{"compound": "PbCdSe2", "space_group": "P3m1, no. 156", "method": "r2SCAN meta-GGA", "formation enthalpy [eV/atom]": -0.58}
{"compound": "Mo2Ag2Cu", "space_group": "I4mm, no. 107", "method": "DFT (PBE)", "bulk modulus B0 [GPa]": 164}
{"compound": "Si3Sn", "space_group": "Fm-3m, no. 225", "method": "DFT (PBEsol)", "density ρ [g cm⁻³]": 4.795, "average nearest-neighbor distance [Å]": 2.837, "unit-cell edge length a [Å]": 6.551, "mean bond length between the Si site and its 8 nearest neighbours [Å]": 2.837}
{"compound": "LaYAl2O6", "space_group": "R32", "method": "revPBE", "average electron effective mass [m_0]": 1.31}
{"compound": "TaV2MoSe6", "space_group": "R3, no. 146", "method": "revTPSS", "remark": "doubtful", "net magnetization [μB/atom]": 0.30}
{"compound": "PtPdSnSi", "space_group": "Pmc21, no. 26", "system": "-1% biaxial strain parallel to (010)", "method": "PET-OMat-S (machine-learned potential)", "E_strain [meV/atom]": 1.788, "average in-plane stress (tensile positive) [GPa]": -1.569}
{"compound": "VSiC2", "space_group": "P63mc, no. 186", "method": "SCAN", "electronic density of states near the Fermi level (within about 0.2 eV) [states/eV per atom]": 0.463}
{"compound": "CoAg", "space_group": "R-3m", "method": "DFT (PBEsol)", "volume per atom [Å^3/atom]": 13.9}
{"compound": "MnCu3N", "space_group": "P4/mmm", "method": "SevenNet-l3i5 (machine-learned potential)", "remark": "not the ground state", "lowest zone-center optical phonon frequency (negative if imaginary) [1/cm]": -65.21}
{"compound": "xenotime-type LuAsO4", "method": "DFT (PBEsol)", "density ρ [g cm⁻³]": 7.010, "average nearest-neighbor distance [Å]": 1.793, "unit-cell edge length a [Å]": 6.920, "unit-cell parameter c [Å]": 6.210, "mean bond length between the As site and its 4 nearest neighbours [Å]": 1.707, "observed": "a = 6.952, c = 6.23 Å (zircon)"}
{"compound": "Hf3Zr2C2N3", "space_group": "R3m, no. 160", "system": "+0.8% biaxial strain parallel to (0001)", "method": "PET-OMAD-S (machine-learned potential)", "E_strain [meV/atom]": 2.016, "average in-plane stress (tensile positive) [GPa]": 3.360}
{"compound": "PtSSe", "system": "2D form, biaxial strain ε∥ = +2.4%", "method": "HSE06@PBE", "remark": "doubtful", "E_vac − E_VBM [eV]": 6.51}
{"compound": "RuWN2", "space_group": "R-3m, no. 166", "method": "CHGNet 0.3.0 (machine-learned potential)", "volume per atom [Å^3/atom]": 10.6}
{"compound": "GaAl2AsSb2", "space_group": "P3m1", "system": "-2.25% biaxial strain in the (0001) plane", "method": "DFT (PBEsol)", "volume per atom [Å^3/atom]": 25.9}
{"compound": "Fe5Co4Pd", "space_group": "P4/mmm", "system": "+1% biaxial strain in the (001) plane, other dimensions held", "method": "PET-OMat-S (machine-learned potential)", "E_strain [meV/atom]": 2.624, "average in-plane stress (tensile positive) [GPa]": 3.431}
{"compound": "GaBSb2", "space_group": "P-4m2, no. 115", "method": "r2SCAN meta-GGA", "Hill-averaged shear modulus GH [GPa]": 49.99, "aggregate Young's modulus Y (VRH) [GPa]": 121.9, "elastic stiffness c11 [GPa]": 142.4, "elastic stiffness c12 [GPa]": 24.46, "elastic stiffness c13 [GPa]": 45.97, "elastic stiffness c33 [GPa]": 133.5}
{"compound": "GeSi5N8", "space_group": "Pm, no. 6", "system": "biaxially strained by +3% in the (010) plane, cell otherwise fixed", "method": "GFN1-xTB (tight binding)", "calculated lowest direct bandgap [eV]": 3.128}
{"compound": "SnPtS4", "space_group": "P-3m1, no. 164", "method": "MACE-MPA-0+D3(BJ) (machine-learned potential)", "Hill-averaged shear modulus GH [GPa]": 22.39, "aggregate Young's modulus Y (VRH) [GPa]": 58.14, "elastic stiffness c11 [GPa]": 154.3, "elastic stiffness c12 [GPa]": 57.09, "elastic stiffness c13 [GPa]": 22.45, "elastic stiffness c33 [GPa]": 37.06}
{"compound": "SnSi6C3", "space_group": "Cm, no. 8", "system": "3 GPa", "method": "DFT (PBE)", "electronic density of states near the Fermi level (within about 0.2 eV) [states/eV per atom]": 0.208}
{"compound": "SnSi3O8", "space_group": "Immm, no. 71", "system": "-3% biaxial strain parallel to (001)", "method": "DFT (PBEsol)", "average electron effective mass [m_0]": 0.38}
{"compound": "open-framework Si (Si24)", "space_group": "Cmcm", "system": "+1.5% biaxial strain in the (100) plane", "method": "SevenNet-0 (machine-learned potential)", "volume per atom [Å^3/atom]": 22.4, "observed": "unstrained Si (Fd-3m): volume 20.02 Å³/atom (298 K, diffraction)"}
{"compound": "HfSi2N3", "space_group": "I4/mmm, no. 139", "method": "DFT (PBEsol)", "calculated electronic band gap [eV]": 0.00}
{"compound": "NbWMoSi6", "space_group": "Imm2", "method": "r2SCAN meta-GGA", "volume per atom [Å^3/atom]": 13.8}
{"compound": "LaCoAl2", "space_group": "Cmmm, no. 65", "method": "DFT (PBE)", "largest Al–ligand distance in the first coordination shell [Å]": 2.660}
{"compound": "Hf2Se3Te", "space_group": "P-3m1", "method": "PBE+D3(BJ)", "electronic density of states near the Fermi level (within about 0.4 eV) [states/eV per atom]": 0.187}
{"compound": "YGaAl2O6", "space_group": "Cm, no. 8", "method": "RPBE", "remark": "doubtful", "hole eff. mass (directional harmonic avg.) [m_0]": 4.015}
{"compound": "NbMoSe2Te2", "space_group": "P-6m2, no. 187", "method": "SCAN", "remark": "doubtful: it includes the strain energy of another functional's geometry", "formation enthalpy [eV/atom]": -0.50}
{"compound": "LaVSe4", "space_group": "P-6m2", "method": "r²SCAN+rVV10", "remark": "doubtful", "DOS at the Fermi level [states/eV per atom]": 0.547}
{"compound": "HfZrCl8", "space_group": "P2, no. 3", "system": "+1% biaxial strain parallel to (001)", "method": "optB88-vdW", "E_strain [meV/atom]": 0.706, "average in-plane stress (tensile positive) [GPa]": 0.406}
{"compound": "Sr2Ta2O7", "space_group": "Fd-3m", "method": "MACE-MPA-0+D3(BJ) (machine-learned potential)", "formation enthalpy [eV/atom]": -3.22}
{"compound": "CsK2MnF7", "space_group": "P4/mbm, no. 127", "method": "r2SCAN meta-GGA", "net magnetization [μB/atom]": 0.27}
{"compound": "SnSi4C5", "space_group": "R3m", "system": "-1.5% biaxial strain in the (10-10) plane", "method": "GFN1-xTB (tight binding)", "hole eff. mass (directional harmonic avg.) [m_0]": 1.195, "E_strain [meV/atom]": 7.243, "average in-plane stress (tensile positive) [GPa]": -6.776}